BaSrCdBr6 (space group Imm2) by vdW-DF2 → theoretical direct band gap 1.515 eV
tetragonal ordered Mg0.25Cd0.25Zn0.5Se (space group P-42m, tetragonal) by DD-RSH-CAM+SOC → theoretical direct band gap 2.758 eV
monoclinic ordered KLiCdSe1.5S0.5 (space group C2, monoclinic), constrained to the Rb2Li2Cd2Se3S lattice by r2SCAN+D3(BJ) → theoretical energy band gap 2.09 eV
trigonal RbScGeCl6 (space group P312, trigonal) by PBEsol → incompressibility 16 GPa
triclinic MgGa2S3Se (space group P1, triclinic), constrained to the CdGa2S3Se lattice by r2SCAN → ε_s 8.1
orthorhombic BaLa2Zn2 (space group Cmmm, orthorhombic) by HSE12s (remark: without LO-TO splitting) → highest optical phonon frequency at Γ 165 cm^-1
tetragonal ScIr2NiB (space group P4/mmm, tetragonal) by LDA (remark: doubtful: it includes the strain energy of another functional's geometry) → heat of formation -0.67 eV per atom
In2GaAlSe4 (space group C2) by PET-MAD-S 1.6 (machine-learned potential) (remark: doubtful: it relaxed to a cell whose proportions differ from the given one's by over 8%) → atomic volume 28.1 A^3/atom
CuSiP2 (space group P-4m2) by r2SCAN-L → heat of formation -0.19 eV per atom
orthorhombic TaPt2 (space group Cmcm, orthorhombic), +0.75% uniaxial deformation along [100] by OFR2 → DOS within ~0.2 eV of E_F 0.388 states/eV per atom, E_strained − E_unstrained 0.992 meV per atom, uniaxial stress σ (positive in tension) 2.676 GPa
orthorhombic NbW (space group Imma, orthorhombic) by r2SCAN → theoretical energy band gap 0.00 eV
rhombohedral Cs3TlF4 (space group R3m, rhombohedral) by DD-r2SCANH → theoretical energy band gap 7.24 eV
tetragonal GeS2 (space group P4_12_12, tetragonal) by LDA → atomic volume 21.8 A^3/atom [lab value: GeS2 (I-42d): volume = 22.88 Å³/atom (diffraction)]
tetragonal BeCd3Se4 (space group I-42m, tetragonal) by HSE06 (remark: without LO-TO splitting) → highest optical phonon frequency at Γ 453 cm^-1
monoclinic Cs4AuCuAs2 (space group C2/m, monoclinic) by DD-r2SCANH → theoretical direct band gap 2.091 eV
MgGa2Se4 (space group I-42m) by HLE16 → average high-frequency dielectric constant 5.073, polarization-averaged long-wavelength refractive index 2.252
monoclinic Au2N2C2SO (space group Pm, monoclinic) by r2SCAN+D3(BJ) → atomic volume 17.6 A^3/atom
CaMgTl2BrCl5 (space group P1), at 2 GPa by PBEsol → lowest optical phonon frequency at Γ (imaginary shown as negative) 24.69 cm^-1, average high-frequency dielectric constant 3.987, polarization-averaged long-wavelength refractive index 1.997
hcp Sc (space group P6_3/mmc, hexagonal) by PBEsol → DOS within ~0.4 eV of E_F 1.697 states/eV per atom, polarization-averaged intraband plasma energy 3.947 eV, free-carrier plasma energy in the ab plane 3.220 eV, Drude plasma energy ħω_p along the c axis 5.100 eV, directionally averaged resistivity–mean free path product 8.687 10⁻¹⁶ Ω m², (ρλ)_ab 13.58 10⁻¹⁶ Ω m²
CsCl-type AuZn by r2SCAN → heat of formation -0.22 eV per atom [lab value: formation enthalpy = -46.1 kJ/mol (298 K)]
monoclinic Pb3SnTe4 (space group C2/m, monoclinic) by AM05 → heat of formation -0.35 eV per atom
SrMgZn2Ge2 (space group C2/m) by PBEsol → DOS within ~0.4 eV of E_F 0.215 states/eV per atom
trigonal YScInN3 (space group P3m1, trigonal) by PBEsol (remark: without LO-TO splitting) → highest optical phonon frequency at Γ 587 cm^-1
tetragonal BaAuIn3 (space group I4mm, tetragonal) by HSE06 → heat of formation -0.55 eV per atom
orthorhombic Ga2AlPSb2 (space group Imm2, orthorhombic) by PBEsol → lowest optical phonon frequency at Γ (imaginary shown as negative) 55.63 cm^-1
rock-salt HfC (space group Fm-3m) by PBEsol → incompressibility 256 GPa [lab value: bulk modulus = 241 GPa (298 K)]
Y2CuGa (space group P4/mmm) by MS2 → heat of formation -0.44 eV per atom
cubic ordered Cd0.25Zn0.75O (space group P-43m, cubic) by r2SCANh → theoretical direct band gap 1.581 eV [lab value: Cd0.25Zn0.75O (alloy, P63mc): band gap = 2.46 eV (film, near-band-edge luminescence)]
rhombohedral KBrF2 (space group R-3m, rhombohedral) by PBEsol → C44 -1.32 GPa
orthorhombic Hf2PtNi (space group Amm2, orthorhombic) by PBEsol+DMFT → largest screened d-shell local moment in the paramagnetic phase 0.021 Bohr magnetons, largest unscreened (instantaneous) d-shell local moment 1.046 Bohr magnetons, effective mass enhancement 1.042
tetragonal MnRu3Sn8 (space group P422, tetragonal) by mBEEF (remark: doubtful: it includes the strain energy of another functional's geometry) → heat of formation -0.16 eV per atom
CuAgAl2S2Se2 (space group P1) by LDA → conduction-band effective mass 0.15 m_e